Task: estimate the DFT (LDA) result for a two-dimensional crystal of Se2SnZn (space group R3m) (1-layer).
Answer: heat of formation -0.3 eV per atom

Task: estimate the RPBE result for the neutral O vacancy (V_O) (next to 1 Hf and 2 Zr) in ordered Hf0.5Zr0.5O2 (space group Cmmm) (24-atom cell, chemical potentials of the pure elements) (remark: doubtful: it includes the strain energy of another functional's geometry).
Answer: formation energy E_f 6.5 eV

Q: What does DFT (LDA) give for marcasite-type nickel diantimonide?
A: The volume is 20 A^3/atom.
As measured, it has a volume of 19.00 Å³/atom (diffraction).

Q: What does DFT-PBEsol give for CdO2Pd (space group Pmna)?
A: The VRH shear modulus G is 18.36 GPa, the modulus of elasticity (Hill average) is 52.77 GPa, the Poisson's ratio (Voigt–Reuss–Hill average) is 0.437, the vL (polycrystal) is 4.698 km s⁻¹ and the transverse acoustic velocity vT in polycrystalline form is 1.569 km s⁻¹.

Task: estimate the PBE+D3(BJ) result for the (001) facet of γ-lithium metaaluminate (6.3-Å-thick slab).
Answer: electron affinity χ 2.5 eV

Task: estimate the revPBE+D3(BJ) result for Al2As2In3Sb3 (space group R3m) (remark: doubtful: it includes the strain energy of another functional's geometry).
Answer: heat of formation -0.1 eV per atom

Q: What does DFT (LDA) give for PbCdSeS (space group I-4m2)?
A: The N(E) within ~0.4 eV of EF is 0.162 states/eV per atom.

Q: What does DFT-PBEsol give for Ti on the In site (Ti_In) (site 3 of 3) in ordered InAs0.2Sb0.8 (space group I-4m2) (dopant: Ti, 20%)?
A: The calculated energy gap between occupied and unoccupied states is 0.000 eV.

Task: estimate the DFT-PBE result for the (100) facet of Ge2Si (space group C2/m) (slab thickness 12.0 Å, H-passivated).
Answer: electron affinity χ 3.5 eV

Q: What does DFT-HSE06 give for the (100) facet of Ge2Si3Sn (space group Imm2) (slab thickness 4.1 Å, H-passivated)?
A: The calculated lowest direct band-gap energy E_dir is 2.302 eV.

Task: estimate the DFT-r2SCAN result for a neutral In antisite on the Sc site (In_Sc) (site 1 of 2) in GaIn2N5Sc2 (space group Cm) (simulation box of 30 atoms).
Answer: mean outward relaxation of the nearest neighbours around the defect 0.033 Å and largest displacement of a host atom 0.058 Å

Task: estimate the DFT-PBEsol result for TaN (space group P-62m).
Answer: N(E) within ~0.4 eV of EF 0.107 states/eV per atom

Q: What does PBE+D3(BJ) give for the (11-20) facet of BCMg (space group P-6m2) (4.3-Å-thick slab)?
A: The E_vac − EF is 3.6 eV.

Task: estimate the DFT-PBEsol result for TaNbN (space group P4/nmm).
Answer: heat of formation -0.9 eV per atom

Task: estimate the HSE06@PBE result for H on the O site (H_O) (site 1 of 4) in LaNb2O8Y (space group C2) (dopant: H, 6.25%).
Answer: calculated largest energy gap near the Fermi level 3.998 eV

Q: What does DFT-r2SCAN give for Bi on the Se site (Bi_Se) (site 2 of 4) in AgFeGa4Se8 (space group P1) (1/16 substitution) (remark: doubtful: it includes the strain energy of another functional's geometry)?
A: The ΔE_sub is 1.3 eV.